Computed values

BaAu2 in P6/mmm was studied in r²SCAN+rVV10, where its mean atomic volume equals 28 Å³ per atom. Experiment gives BaAu2 (P6/mmm) a volume of 27.44 Å³/atom (diffraction). Within r²SCAN, LiCuZrS3 in Cm is found to have an ion-clamped dielectric constant of 8.91. Within HSE, La4O5F2 in R-3m is found to have a calculated band-gap energy of 5.5 eV. ThCr2Si2-type SrPd2Sb2 was studied in r²SCAN, where its net magnetization equals 0.0 μ_B/atom. DyRhBi in F-43m was studied in r²SCAN, where its heat of formation equals -0.9 eV/atom. Within r²SCAN, LaPtGe in I41md is found to have a mean atomic volume of 23 Å³ per atom. Within rev-vdW-DF2, tetragonal thallium fluoride in P4/nmm is found to have a density ρ of 8.00 g/cc. Measurements on TlF (Pbcm) find a density of 8.23 g/cm³ (277 K). Nb2AuC in P63/mmc was studied in isotropic Eliashberg theory in PBEsol, where its Tc (isotropic Migdal–Eliashberg) equals 0.3 K. Within r²SCAN, zinc gallate (ZnGa2O4) in Pbam is found to have an electron effective mass for density of states calculations of 0.249 m₀, a lightest principal electron mass of 0.238 m₀, an electron effective mass in the heaviest direction of 0.266 m₀, a vertical energy gap from the conduction band edge to the next band up of 2.53 eV, a m*_DOS,h of 1.467 m₀ and a minimum eigenvalue of the hole effective-mass tensor of 0.997 m₀. TiSnF6 in R-3 was studied in a fit to the RPA's screening (on r²SCAN's bands), where its screening wave vector equals 1.28 Å⁻¹. ordered HfSe0.4S2.6 in P21/m was studied in r²SCAN, where its effective mass of electrons equals 0.21 m₀. Within r²SCAN, of the electrons alone, at long wavelengths, Nd2V2O4(SeO3)4·H2O in C2/c is found to have a refractive index of 1.918 and a linear birefringence of 0.122. Tl2Sr2O3 in R-3m was studied in HSE, where its calculated minimum direct energy gap equals 2.77 eV. Rb2NiP2 in Cmcm was studied in r²SCAN+rVV10, where its static dielectric constant equals 11. Within vdW-DF-cx, Hg3Ga2Te5Br2 in Amm2 is found to have a density ρ of 6.56 g/cc. Within HSE, Rb2Cr3Se4 in Cm is found to have a calculated band-gap energy of 1.5 eV. Within r²SCAN+rVV10, CuGa3P2S2 in P-4m2 is found to have a heat of formation of -0.6 eV/atom. Si2ON2 in C2/c was studied in r²SCAN, where its heat of formation equals -1.5 eV/atom. Experiment gives Si2ON2 (sinoite, Cmc21) a formation enthalpy of -925 kJ/mol (298.15 K). ZrTi2S6 in C2/m was studied in derived from perturbation theory for the dielectric response (r²SCAN), where its largest principal value of Z*(Zr) equals 9.52 e and its greatest of the three principal refractive indices equals 3.92. Within r²SCAN+rVV10, ordered TlTe0.5S1.5 in Pnma (remark: without LO-TO splitting) is found to have a highest optical phonon frequency at Γ of 370 cm-1. In experiments on it, the highest zone-centre phonon is 342 cm⁻¹ (far-infrared spectroscopy). Within r²SCAN, Pd6Pt9P2 in R-3 is found to have a net magnetization of 0.0 μ_B/atom. KSnH3 in R3m was studied in r²SCAN, where its mean atomic volume equals 21 Å³ per atom. Within DD-RSH-CAM with spin-orbit coupling, Cs2Sn2BrCl5 in P21/c is found to have a calculated band-gap energy of 4.3 eV. Within r²SCAN, for the best-conducting or the mean polarisation, CsAgCl3 in I4/mmm is found to have a lowest plasmon energy for the electric field along the most conductive direction or averaged over directions of 2.18 eV. L10 CuAu in P4/mmm was studied in GGA-PBEsol, where its net magnetization equals 0.0 μ_B/atom. Within a calculation of effective masses (r²SCAN on HSE06's structure, without spin-orbit coupling), Ruddlesden-Popper Sr2SnO4 in I4/mmm is found to have a minimum eigenvalue of the hole effective-mass tensor of 0.95 m₀, a mh* along the heaviest direction of 2.52 m₀, an energy separation to the next band at the valence band maximum of 0.42 eV, a min[E_CB2(k) − E_CB1(k)] for k near the CBM (r2SCAN) of 1.71 eV and a minimum energy spacing between the highest and second-highest valence bands near the band edge of 0.26 eV. Cu2IrCl6 in R-3 was studied in r²SCAN, from the optical spectrum, where its plasma frequency ωp of the free electrons equals 1.34 eV. Within r²SCAN, Lu3GaZr2F20 in C2 is found to have an ion-clamped dielectric constant of 2.21, a frequency of the lowest-lying optic mode at the zone centre of 30 cm-1 and a highest zone-centre phonon wavenumber with the longitudinal-optical (LO) correction of 668 cm-1. Within r²SCAN+rVV10, Na5BaHg2 in P4/mmm is found to have a net magnetization of 0.0 μ_B/atom. rock-salt yttrium monoselenide was studied in r²SCAN, where its net magnetization equals 0.0 μ_B/atom. Within r²SCAN, K2(N3)I in P4/mbm is found to have a static dielectric constant of 6. Within r²SCAN, NaPd3Sn2 in P6mm is found to have a ρ(300 K) of 34 μΩ-cm.